Simulation summary

At the r2SCAN level, Ba2CO2F4 (#12) shows an E_form of -3.19 eV atom⁻¹.

According to r2SCAN, RbIF4 (#140) has a magnetic moment of 0.00 μ_B/atom.

According to r2SCAN, LiIn3W5O20 (Pc) has a crystal density of 7.53 g/cm^3, an energy relative to competing phases of 5 meV/atom and an E_coh of 5.85 eV atom⁻¹.

At the r2SCAN level, CsNb3O6 (#189) shows a crystal density of 4.90 g/cm^3, an energy relative to competing phases of 78 meV/atom, an E_coh of 6.28 eV atom⁻¹ and a D(EF) of 0.62 per eV per atom.

According to PBE, terbium tetraboride (#127) has a volume of 10.2 A^3/atom. As measured, TbB4 (P4/mbm) has a volume of 10.22 Å³/atom (diffraction).

According to r2SCAN, La4O4TeSe2 (#38) has a magnetic moment of 0.00 μ_B/atom.

At the r²SCAN+rVV10 level, RuPSe (#14) shows a volume of 16.4 A^3/atom.

According to r2SCAN, NaHfI5 (#70) has an E_form of -1.17 eV atom⁻¹.

At the HSEsol level, strontium zinc tungstate (#12) shows an E_form of -2.60 eV atom⁻¹.

According to r²SCAN0, lithium trifluoroberyllate (#15) has a calculated band gap of 12.02 eV.

At the r²SCAN+rVV10 level, NaLiCl2 (P-4n2) shows a volume of 20.3 A^3/atom.

At the r²SCAN+rVV10 level, CsBSe3 (#14) shows an E_form of -0.71 eV atom⁻¹.